crystal & space group & experiment & theory & average volume per atom [Å^3/atom] \\
\hline
monoclinic rubidium 2-thiobarbiturate & C2/m & volume = 12.85 Å³/atom (300 K, diffraction) & DFT-r2SCAN & 13.0 \\
tetragonal BaMg11 & I41/amd & - & DFT-r2SCAN & 26.0 \\
Rb3Mg2PuBr9 & P-3m1 & - & r2SCAN+rVV10 & 32.9 \\
trigonal KYGeCl6 & P-31c & - & r2SCAN+rVV10 & 29.8 \\
Fe3Ni2Ir & Cmmm & - & DFT-r2SCAN & 11.9 \\
orthorhombic Li2TlCuCl4 & Cmcm & - & DFT-r2SCAN & 21.4 \\
Sc4PtAl & F-43m & - & DFT-r2SCAN & 21.3 \\
monoclinic CsNaLaF5 & C2/c & - & DFT-r2SCAN & 23.1 \\
tetragonal LaMgZnGe2 & I-4m2 & - & DFT-r2SCAN & 21.0 \\
trigonal ErAcNpO6 & P-31c & - & DFT-r2SCAN & 16.4 \\
monoclinic Tl2Ce2USe6 & C2/m & - & r2SCAN+rVV10 & 32.9 \\
orthorhombic MgPdIn2 & Cmcm & - & DFT-r2SCAN & 20.3 \\
monoclinic Sr6AsP2Cl3 & C2/m & - & r2SCAN+rVV10 & 29.9 \\
orthorhombic CeZr2MoO8 & Cmmm & - & r2SCAN+U & 13.2 \\
B19 TiPt & Pmma & TiPt (Pm-3m): volume = 16.26 Å³/atom (diffraction) & DFT-r2SCAN & 15.5 \\
rhombohedral Sc2Ir3Ge & R-3m & - & DFT-r2SCAN & 16.4 \\
monoclinic ordered YSn0.5Ge0.5 & P21/m & - & DFT-r2SCAN & 25.2 \\
tetragonal Ba2AtBrF2 & P4mm & - & r2SCAN+rVV10 & 28.1 \\
Ba7IrAu3 & Cm & - & DFT-r2SCAN & 40.1 \\
orthorhombic Pd4Au & Immm & - & DFT-r2SCAN & 15.5 \\
YTi2Co2 & I4/mmm & - & DFT-r2SCAN & 16.7 \\
orthorhombic Sr3CdO4 & Cmmm & - & DFT-r2SCAN & 16.0 \\
monoclinic Ag5AuTe6 & C2/m & - & r2SCAN+rVV10 & 24.3 \\
rhombohedral cesium trifluoride & R-3m & - & DFT-r2SCAN & 19.3 \\